First-principles data

According to r2SCAN+rVV10, 1T-TiS2 in P-3m1 has an energy of formation of -1.51 eV/atom. In the lab, it shows a formation enthalpy of -407 kJ/mol (powder, thermochemical tables of Kubaschewski et al.).

According to r2SCAN+rVV10, monoclinic Y6Se2S3 in C2/m has an energy of formation of -2.00 eV/atom.